PET-MAD-S 1.6 (machine-learned potential) gives tetragonal lanthanum tantalum oxide (LaTaO4) (space group No. 115) a volume of 12.4 Å³/atom. Experiment gives LaTaO4 (Cmc21) a volume of 13.61 Å³/atom (diffraction). SCAN predicts that alpha-LiFeO2-type LiInO2 ((001) in-plane biaxial strain of +2.4%) (remark: doubtful) has a hole mass (harmonic mean over directions) of 1.411 m_e. PBEsol predicts that cinnabar HgTe (remark: without LO-TO splitting) has a top optical phonon of 165 cm-1. Experimentally, HgTe (zinc blende, F-43m) has a highest zone-centre phonon of 116 cm⁻¹ (film, 1.5 K, resonant Raman scattering). PBEsol gives trigonal ordered Ge0.25Si0.75O2 (space group No. 143) ((11-20) in-plane biaxial strain of -2%) a volume of 15.7 Å³/atom. MACE-MPA-0 (machine-learned potential) predicts that monoclinic sodium lithium bismuth sulfide (NaLi2Bi3S6) (space group No. 12) ((010) in-plane biaxial strain of +1.5%) has a volume of 23.2 Å³/atom. PBEsol gives rhombohedral CdPbSeTe (space group No. 160) a theoretical smallest direct gap of 1.065 eV. RPBE gives trigonal strontium titanium manganese telluride (Sr2TiMnTe6) (space group No. 164) a density of states within about 0.2 eV of the Fermi level of 0.571 states/eV per atom, a spin polarisation near the Fermi level of 14.88 % and a largest spin moment on one atom of 3.092 μB. r²SCAN predicts that orthorhombic Sn2CGe (space group No. 25) has a volume of 21.4 Å³/atom. PBE+D3(BJ) gives Ta4RuS8 (space group P-3m1) (-1.5% biaxial strain in the (0001) plane) a density of states within about 0.4 eV of the Fermi level of 0.516 states/eV per atom, an energy relative to the unstrained cell of 7.603 meV/atom and a mean in-plane stress, positive in tension of -4.459 GPa. PBE predicts that rhombohedral V-Co-Ni-Ga compound VCo8Ni3Ga4 (space group No. 166) has a volume of 11.6 Å³/atom. Tersoff (force field) predicts that gallium nitride (GaN) ((0001) in-plane biaxial strain of +3%) has an energy relative to the unstrained cell of 25.77 meV/atom and a mean in-plane stress, positive in tension of 11.66 GPa. MS2 gives cubic Sr-Sn compound SrSn3 (space group No. 221) (remark: doubtful: it includes the strain energy of another functional's geometry) an energy of formation of -0.44 eV/atom. PBEsol gives orthorhombic platinum nickel silicide (PtNi3Si8) (space group No. 65) a density of states within about 0.4 eV of the Fermi level of 0.297 states/eV per atom. r²SCAN predicts that monoclinic SnSi6C3 (space group No. 8) (shear strain of +5.4% between the [100] and [010] directions) has a density of states within about 0.2 eV of the Fermi level of 0.205 states/eV per atom, an energy relative to the unstrained cell of 8.038 meV/atom and a shear stress of 3.404 GPa. PBEsol predicts that thortveitite-type In2Ge2O7 has a shortest distance from In to its first shell of neighbours of 2.126 Å and a longest distance from In to its first shell of neighbours of 2.215 Å. PBEsol predicts that δ-WN (space group No. 187) has a volume of 10.1 Å³/atom. When WN (P-6m2) is measured, the volume is 10.23 Å³/atom (diffraction). r²SCAN gives gallium arsenide (GaAs) ((001) in-plane biaxial strain of -2%) a theoretical smallest direct gap of 1.033 eV. Experiment gives unstrained GaAs (cubic, F-43m) a band gap of 1.4 eV (298 K). PBEsol gives rock-salt ScN a Poisson's ratio (Hill average) of 0.190, a longitudinal speed of sound in a polycrystal of 9.980 km/s, a transverse speed of sound in a polycrystal of 6.174 km/s and an elastic Debye temperature of 908.0 K. As measured, it has a Debye temperature of 721 K. revPBE predicts that rhombohedral ordered RuGe0.25Si0.75 (space group No. 146) (remark: doubtful: it includes the strain energy of another functional's geometry) has an energy of formation of -0.51 eV/atom. r²SCAN predicts that Al2PAs (space group P3m1) (+3.6% shear strain between [0001] and [1-100]) has a mean distance to the nearest neighbour of 2.397 Å, a shortest distance from P to its first shell of neighbours of 2.382 Å and a longest distance from P to its first shell of neighbours of 2.409 Å. optB88-vdW gives monoclinic GeSi11 (space group No. 8) ((001) in-plane biaxial strain of +1.2%) a hole mass (harmonic mean over directions) of 0.201 m_e. PBE gives Mg3H4O5 (space group P-3m1) a theoretical band gap of 4.12 eV. Vashishta (force field) gives moganite (SiO2) (space group No. 15) (uniaxially strained by +1% along [001]) an energy relative to the unstrained cell of 0.229 meV/atom and a uniaxial stress, positive in tension of 0.553 GPa. PBEsol gives trigonal lithium indium selenide (LiInSe2) (space group No. 156) an elastic constant C44 of 7.90 GPa, a Poisson's ratio (Hill average) of 0.335, a longitudinal speed of sound in a polycrystal of 3.201 km/s, a transverse speed of sound in a polycrystal of 1.594 km/s and an elastic Debye temperature of 180.5 K. When LiInSe2 (Pna21) is measured, the Debye temperature is 265 K (calorimetric, adiabatic microcalorimetry from 2 K).